formula; space group; case; functional; calculated max. energy gap near EF [eV]; calculated E_LUMO − E_HOMO [eV]; measured
defect chalcopyrite HgGa2Se4; I-4; Al substituting for Ga (site 2 of 2), 1 in 10; DFT-PBE; 1.190; 1.190; undoped HgGa2Se4 (I-4): band gap = 1.95 eV (single crystal, photoelectric measurements)
lithium copper indium selenide LiCuIn2Se4; I-4, no. 82; -; r²SCAN0; 2.269; 2.269; LiCuIn2Se4 (alloy, I-42d): band gap = 1.5 eV
ordered MgSn0.5Ge0.5O3; R3, no. 146; neutral vacancy on the oxygen sublattice (site 2 of 2), supercell of 40 atoms; DFT (r2SCAN); 2.716; 2.716; -
NaCl-type sodium hydride; -; cadmium replacing sodium, substituted fraction x = 1/16; revPBE; 2.427; 0.000; -